Computed values

1. MoTaS<sub>4</sub> in P-6m2, no. 187, uniaxially strained by -1.5% along [0001], zero transverse strain: r²SCAN+rVV10 near-Fermi-level density of states (DOS, window half-width ≈ 0.2 eV) 0.390 states/eV per atom, strain energy 0.926 meV per atom, uniaxial stress (+ tensile, − compressive) -0.903 GPa
2. NaRhBr<sub>6</sub> in R-3, no. 148: mBEEF (remark: doubtful: the cells may be in different spin or electronic states, so their differences needn't come from the stated change) near-Fermi-level density of states (DOS, window half-width ≈ 0.2 eV) 0.944 states/eV per atom
3. BaAs3 in C2/m, +2% uniaxial strain along [001]: r²SCAN-L near-Fermi-level density of states (DOS, window half-width ≈ 0.2 eV) 0.066 states/eV per atom
4. SrY4S5 in R-3m, on the lattice of SrY4Se5: LDA (remark: doubtful: the k-mesh, or the interpolation on it, may be too coarse) near-Fermi-level density of states (DOS, window half-width ≈ 0.2 eV) 0.369 states/eV per atom
5. Sn<sub>5</sub>STe<sub>4</sub> in Imm2, no. 44, constrained to the Ge<sub>5</sub>STe<sub>4</sub> lattice: PBEsol near-Fermi-level density of states (DOS, window half-width ≈ 0.2 eV) 0.170 states/eV per atom
6. WCrPt<sub>2</sub> in Cmmm, no. 65: PBEsol (remark: not the ground state) near-Fermi-level density of states (DOS, window half-width ≈ 0.2 eV) 0.919 states/eV per atom, average Fermi velocity 3.366 10⁵ m/s, spin polarization near the Fermi level 38.36 %, isotropic shear modulus μ (Hill approximation) 155.0 GPa, modulus of elasticity (Hill average) 391.6 GPa, largest local magnetic moment (spin contribution) 1.645 μ_B
7. BaAl2SnO6 in P4/mmm: mBEEF (remark: doubtful: the average over energy may be far from the value at the Fermi level itself, and can even change the other way) near-Fermi-level density of states (DOS, window half-width ≈ 0.2 eV) 0.127 states/eV per atom
8. Ni2AuAl4 in R-3m: LDA near-Fermi-level density of states (DOS, window half-width ≈ 0.2 eV) 0.441 states/eV per atom
9. WCu8 in I4/mmm, on the lattice of WIr8: HSE12s near-Fermi-level density of states (DOS, window half-width ≈ 0.2 eV) 0.471 states/eV per atom
10. Mg<sub>4</sub>CeNdSi<sub>4</sub> in I4/mmm, no. 139: PBEsol near-Fermi-level density of states (DOS, window half-width ≈ 0.2 eV) 1.371 states/eV per atom, spin polarization near the Fermi level 68.73 %, largest local magnetic moment (spin contribution) 3.269 μ_B
11. FeCo<sub>2</sub>Ni in P2/m, no. 10: SCAN+rVV10 near-Fermi-level density of states (DOS, window half-width ≈ 0.2 eV) 0.671 states/eV per atom, average Fermi velocity 3.589 10⁵ m/s, spin polarization near the Fermi level -60.43 %, largest local magnetic moment (spin contribution) 2.897 μ_B
12. AuPd<sub>2</sub>NiSn<sub>2</sub> in P3m1, no. 156: AM05 near-Fermi-level density of states (DOS, window half-width ≈ 0.2 eV) 0.383 states/eV per atom
13. Mg<sub>5</sub>Y in C2/m, no. 12: PBEsol near-Fermi-level density of states (DOS, window half-width ≈ 0.2 eV) 0.545 states/eV per atom, relative energy vs. the Cmmm polymorph 29.43 meV per atom
14. CrTa2NbN4 in R3m: LDA near-Fermi-level density of states (DOS, window half-width ≈ 0.2 eV) 0.434 states/eV per atom, spin polarization near the Fermi level 6.33 %
15. ZrPd<sub>6</sub>Bi in P4/mmm, no. 123: rMS-RPBEl near-Fermi-level density of states (DOS, window half-width ≈ 0.2 eV) 0.412 states/eV per atom
16. HfCuSiP in P4/nmm, no. 129: HSE06 near-Fermi-level density of states (DOS, window half-width ≈ 0.2 eV) 0.119 states/eV per atom
17. In<sub>2</sub>GaP<sub>2</sub>As in I4mm, no. 107: PBEsol+D3 near-Fermi-level density of states (DOS, window half-width ≈ 0.2 eV) 0.526 states/eV per atom
18. FeIrNiAl in Pmmm: PBEsol+SOC near-Fermi-level density of states (DOS, window half-width ≈ 0.2 eV) 0.896 states/eV per atom, largest local magnetic moment (spin contribution) 2.681 μ_B, largest orbital moment magnitude on any atom 0.091 μ_B
19. Pt<sub>4</sub>In<sub>3</sub>Ge in I4/mmm, no. 139: r2SCAN near-Fermi-level density of states (DOS, window half-width ≈ 0.2 eV) 0.352 states/eV per atom
20. Ca<sub>2</sub>Au<sub>4</sub>GaGe<sub>3</sub> in P-4m2, no. 115, -0.5% uniaxial strain parallel to [001]: r²SCAN-L near-Fermi-level density of states (DOS, window half-width ≈ 0.2 eV) 0.420 states/eV per atom
21. In<sub>2</sub>Sn<sub>7</sub> in P-31m, no. 162, +0.5% isotropic strain within the (0001) plane: TM near-Fermi-level density of states (DOS, window half-width ≈ 0.2 eV) 0.460 states/eV per atom
22. NbCuCo in P6<sub>3</sub>/mmc, no. 194: r2SCAN near-Fermi-level density of states (DOS, window half-width ≈ 0.2 eV) 0.675 states/eV per atom
23. VPt<sub>4</sub>Si<sub>5</sub> in P3m1, no. 156: SCAN+rVV10 near-Fermi-level density of states (DOS, window half-width ≈ 0.2 eV) 0.318 states/eV per atom
24. HfNb3N2 in P4mm, on the lattice of HfW3N2: optB86b-vdW near-Fermi-level density of states (DOS, window half-width ≈ 0.2 eV) 0.602 states/eV per atom
25. L12 Ag<sub>3</sub>In, +3.6% uniaxial strain parallel to [111]: MVS near-Fermi-level density of states (DOS, window half-width ≈ 0.2 eV) 0.288 states/eV per atom, average Fermi velocity 12.70 10⁵ m/s
26. RbCo<sub>3</sub>O<sub>6</sub> in C2/m, no. 12, +2% isotropic strain within the (010) plane: PBEsol near-Fermi-level density of states (DOS, window half-width ≈ 0.2 eV) 0.668 states/eV per atom, spin polarization near the Fermi level -89.48 %, largest local magnetic moment (spin contribution) 0.547 μ_B, strain energy 4.419 meV per atom, mean in-plane stress (negative in compression) 2.873 GPa
27. NbVN in P4/nmm, no. 129: PBEsol near-Fermi-level density of states (DOS, window half-width ≈ 0.2 eV) 0.443 states/eV per atom, isotropic shear modulus μ (Hill approximation) 158.0 GPa, modulus of elasticity (Hill average) 400.0 GPa, elastic stiffness coefficient c<sub>12</sub> 213.2 GPa, elastic stiffness coefficient c<sub>13</sub> 162.4 GPa, elastic stiffness coefficient c<sub>33</sub> 481.2 GPa
28. L21 NbCo<sub>2</sub>Al, under an applied pressure of 2 GPa: PBEsol+SOC near-Fermi-level density of states (DOS, window half-width ≈ 0.2 eV) 0.398 states/eV per atom, largest local magnetic moment (spin contribution) 0.985 μ_B, largest orbital moment magnitude on any atom 0.034 μ_B; vs expt.: NbCo2Al (Fm-3m) at ambient pressure: ordered moment 0.67 μB (for Co)
29. Ni<sub>2</sub>In<sub>3</sub> in P-3m1, no. 164, +1.5% uniaxial strain parallel to [11-20]: PBEsol near-Fermi-level density of states (DOS, window half-width ≈ 0.2 eV) 0.340 states/eV per atom, strain energy 1.438 meV per atom, uniaxial stress (+ tensile, − compressive) 1.791 GPa
30. Fe<sub>3</sub>InCd<sub>2</sub> in P4/mmm, no. 123: r2SCAN near-Fermi-level density of states (DOS, window half-width ≈ 0.2 eV) 0.503 states/eV per atom, spin polarization near the Fermi level -47.51 %, largest local magnetic moment (spin contribution) 3.064 μ_B, local orbital moment on the most magnetic species 0.052 μ_B
31. Ni<sub>4</sub>ZnGaN<sub>2</sub> in P-6m2, no. 187: r²SCAN+rVV10 near-Fermi-level density of states (DOS, window half-width ≈ 0.2 eV) 0.674 states/eV per atom
32. MoCo<sub>3</sub>Pt<sub>4</sub> in I4/mmm, no. 139: WC near-Fermi-level density of states (DOS, window half-width ≈ 0.2 eV) 1.230 states/eV per atom, spin polarization near the Fermi level -31.55 %, largest local magnetic moment (spin contribution) 1.886 μ_B